DFT results

HSE06@PBE predicts that the (010) surface of LaLuO3 (P21/m) (7.5 Å film) has an electron affinity of 1.2 eV.
PBE predicts that a (010)-oriented orthorhombic MgZn2O3 surface (Cmc2_1) (t_film = 17.0 Å) has an electron affinity of 4.6 eV.
optB88-vdW predicts that a sheet of In3GaSe4 (Pm) (2 layers) (remark: doubtful) has an electron affinity of 5.0 eV.
r²SCAN predicts that a (010)-oriented monoclinic InAl3N4 surface (Cm) (t_film = 8.0 Å) has an electron affinity of 3.6 eV.
rev-vdW-DF2 gives a sheet of α-GeSe (Pnma) (1 layer) an electron affinity of 3.5 eV. In experiments on GeSe (Pnma), the electron affinity is 4.27 eV (ionisation energy less the band gap).
WC gives a (110)-oriented 3C-SiC surface (F-43m) (H-terminated 10.8 Å slab) an electron affinity of 3.4 eV.
HSE06@PBE predicts that the (001) surface of LiAgF4 (P21/c) (8.1 Å film) has an electron affinity of 7.3 eV.
PBEsol predicts that a (11-20)-oriented CuPt-ordered GaAlAs2 surface (t_film = 4.0 Å) has an electron affinity of 3.8 eV.
PBEsol gives the (110) surface of MgO (Fm-3m) (9.0 Å film) an electron affinity of 2.8 eV. In experiments on MgO (Fm-3m), the electron affinity is 0.85 eV.
PBE predicts that a (100)-oriented tetragonal In2GaP3 surface (I-4m2) (t_film = 8.1 Å) has an electron affinity of 3.9 eV.
r2SCAN+rVV10 gives a sheet of beta-InSe (1L nanosheet) an electron affinity of 4.3 eV. When InSe (layered, R3m) is measured, the electron affinity is 4.45 eV (few layers).
LDA predicts that a (110)-oriented zinc-blende CdTe surface (t_film = 7.0 Å) has an electron affinity of 4.2 eV. Measurements on CdTe (F-43m) find an electron affinity of 4.28 eV (p-type).
HSE06@PBE gives the (11-20) surface of ZrSiC2 (R3m) (9.9 Å film) an electron affinity of 2.5 eV.
r²SCAN gives a Br substitutional on S (next to 1 Pt and 2 Sn) in a sheet of SnPt2S6 (1 of 18 replaced) an electron affinity of 4.8 eV.
PBEsol+D3 gives a (100)-oriented orthorhombic InGaAlAs3 surface (Imm2) (t_film = 10.3 Å) an electron affinity of 4.4 eV.
WC gives the (11-20) surface of KCaCO3F (P-6m2) (10.3 Å film) an electron affinity of 1.1 eV.
PBE+D3(BJ) gives the (11-20) surface of Al2NP (P3m1) (5.2 Å film) an electron affinity of 3.9 eV.
PBEsol predicts that a neutral Ni vacancy defect in a sheet of NiO2 (-1.5% in-plane biaxial strain, 36-atom supercell) has an electron affinity of 7.8 eV.
r²SCAN predicts that the (10-10) surface of PbCdSSe (P63mc) (10.7 Å film) has an electron affinity of 3.7 eV.
PBE+D3(BJ) gives a sheet of hexagonal MoSTe (P6_3mc) (1L nanosheet) (remark: doubtful) an electron affinity of 3.3 eV.
revPBE predicts that the (11-20) surface of Li2TaNbO6 (R-3) (10.4 Å film) (remark: doubtful: the cells may differ in a second way, such as a distortion that only some of them made, so their differences needn't come from the stated change) has an electron affinity of 3.4 eV.
r²SCAN gives a (0001)-oriented α-quartz GeO2 surface (P3_121) (t_film = 7.7 Å) an electron affinity of 5.5 eV.
PBEsol+D3 gives the (010) surface of In2Al2PAs3 (Cm) (8.2 Å film) an electron affinity of 4.0 eV.
PBE gives a sheet of NiPtO4 (P2/m) (1 layer) an electron affinity of 6.8 eV.
PBE gives a (10-10) film of ZnO (about 11 Å thick, with Mg for the outermost Zn) an electron affinity of 3.9 eV.
HSE06@PBE gives a sheet of LiAuI4 (P21/c) (2 layers) an electron affinity of 5.3 eV.
PBE+D3(BJ) predicts that a sheet of rhombohedral NiBr2 (R-3m) (2L) has an electron affinity of 5.2 eV.
RPBE gives a (001)-oriented rock-salt CaSe surface (Fm-3m) (t_film = 8.9 Å) an electron affinity of 2.0 eV. Experimentally, CaSe (Fm-3m) has an electron affinity of 2.32 eV (temperature dependence of conductivity and thermionic emission).
PBEsol predicts that a (100)-oriented alpha-LiSiNO surface (t_film = 5.2 Å) has an electron affinity of 2.4 eV.
PBEsol predicts that a (110)-oriented monoclinic SnGeSi surface (C2/m) (H-terminated 7.9 Å slab) has an electron affinity of 3.3 eV.
PBE gives a sheet of GaTe an electron affinity of 3.9 eV.
r2SCAN+rVV10 predicts that a sheet of rhombohedral PbSb2Te4 (R-3m) (2L) has an electron affinity of 4.3 eV.